First-principles data

1. FeCo3Al2 (P4/mmm), [001] axis strained uniaxially by +0.5%: WC magnetic moment 0.9 μB/atom
2. MnGa4 (Im-3m), +2% biaxial strain in the (110) plane: GGA-PBEsol (remark: not the ground state) V/N 17 Å3/atom
3. stannite Cu2CdSnSe4 (I-42m), +6.75% shear strain between [100] and [001]: SOGGA E_strain 9.723 meV per atom, shear stress 1.954 GPa
4. TaMoCo5Rh (P4/mmm): r²SCAN mass per unit volume 11.72 g/cm³, average nearest-neighbour interatomic distance 2.515 angstrom, unit cell dimension a 3.644 angstrom, c-axis lattice parameter 7.198 angstrom, Rh-site bond length averaged over the 12 nearest neighbours 2.612 angstrom
5. CH3Cl (P21/c): rVV10 (remark: doubtful: the cells may differ in a second way, such as a distortion that only some of them made, so their differences needn't come from the stated change) harmonic mean of the directional hole effective masses 3.247 mₑ
6. ZnInPSe (R3m): r²SCAN lowest Γ-point phonon frequency excluding acoustic modes (imaginary reported as negative) 54.83 1/cm
7. NbPt2Al (Fm-3m): r²SCAN near-Fermi-level density of states (DOS, window half-width ≈ 0.2 eV) 0.698 states/eV per atom, mean carrier speed at the Fermi energy 4.808 10⁵ m/s
8. TaMoW2Co8 (P3m1): PET-OMat-S (machine-learned potential) elastic constant C44 86.03 GPa, Hill-averaged Poisson ratio 0.294, longitudinal wave velocity of the polycrystalline aggregate 5.345 km/s, transverse sound velocity v_t of the polycrystalline aggregate 2.889 km/s, elastic Debye temperature θ_D 417.3 K
9. HfTa2Fe3 (P4/mmm): GGA-PBEsol magnetic moment 0.3 μB/atom
10. NiCu4 (I4/mmm): PET-OMat-S (machine-learned potential) (remark: without LO-TO splitting) maximum zone-center phonon frequency (no LO-TO splitting) 265 1/cm
11. Pt2Al (Pnma), -1.2% biaxial strain in the (010) plane: r²SCAN near-Fermi-level density of states (DOS, window half-width ≈ 0.4 eV) 0.349 states/eV per atom, E_strain 3.857 meV per atom, average in-plane stress (tensile positive) -3.676 GPa
12. Mn4Pd5 (I4/mmm): PET-OMat-S (machine-learned potential) (remark: not the ground state) V/N 15 Å3/atom
13. WPt4Ag3 (I4/mmm): PET-OMat-S (machine-learned potential) bulk elastic modulus 170 GPa
14. YV4Cu3O12 (Im-3): r²SCAN unit cell dimension a 7.289 angstrom, mass per unit volume 5.790 g/cm³, average nearest-neighbour interatomic distance 1.962 angstrom; vs experiment: a = 7.288 Å (polycrystal)
15. FeAl2 (Fddd): PBE0 calculated bandgap energy 1.4 eV
16. cinnabar-type HgTe: PBE0@PBE calculated minimum vertical band gap 1.866 eV; vs experiment: HgTe (F-43m): band gap 0.0 eV (300 K)
17. LaAuSe (P4/nmm): MS2 calculated minimum vertical band gap 1.359 eV
18. CaTa2O6 (P4/mmm): HSE06 calculated bandgap energy 3.5 eV; vs experiment: CaTa2O6 (phase not stated): band gap 4.0 eV
19. Hf5ZrC2P2 (Amm2): HSE06 near-Fermi-level density of states (DOS, window half-width ≈ 0.2 eV) 0.285 states/eV per atom
20. Ga8B4AsPSb10 (Cm): PET-OMAD-S (machine-learned potential) V/N 23 Å3/atom
21. Ba2ZnSeO6 (Fm-3m): HSE06 V/N 13 Å3/atom
22. NiPtO4 (P-3m1): SCAN0 calculated bandgap energy 2.2 eV
23. Cd2Pb3S3Se2 (Imm2), on the lattice of Cd2Hg3S3Se2: GW (G0W0@r2SCAN) calculated minimum vertical band gap 0.895 eV
24. Co2Pt7 (P-31m): r²SCAN near-Fermi-level density of states (DOS, window half-width ≈ 0.2 eV) 0.792 states/eV per atom, spin polarisation near the Fermi level -26.41 %, maximum local spin moment 2.206 μB
25. Sc4Mn4PbSi3 (I4mm), spins ferromagnetic: optB88-vdW near-Fermi-level density of states (DOS, window half-width ≈ 0.4 eV) 0.811 states/eV per atom, spin polarisation near the Fermi level -13.56 %, maximum local spin moment 2.041 μB
26. La2Nb2O7 (C2/m): PBEsol+DMFT largest local d moment surviving at long times in the paramagnet 0.607 μB, largest unscreened (instantaneous) d-shell local moment 1.510 μB
27. CsCl-type CsBr (Pm-3m), -0.8% equibiaxial strain in (110): r²SCAN E_strain 0.636 meV per atom, average in-plane stress (tensile positive) -0.266 GPa
28. VNi5As (P4/mmm): r²SCAN magnetic moment 0.2 μB/atom
29. Sr3N2 (R-3c): r2SCANh V/N 23 Å3/atom
30. Ti3GaN (Cmcm): r²SCAN elastic Debye temperature θ_D 627.2 K
31. CHP5O3 (Cc): rVV10 m_e* 1.21 mₑ
32. Hf3SiO (Cmcm), strained +2.25% in shear between [100] and [010]: r²SCAN average nearest-neighbour interatomic distance 2.325 angstrom, minimum distance from Hf to its nearest neighbors 2.181 angstrom, maximum first-shell bond length around hafnium 2.394 angstrom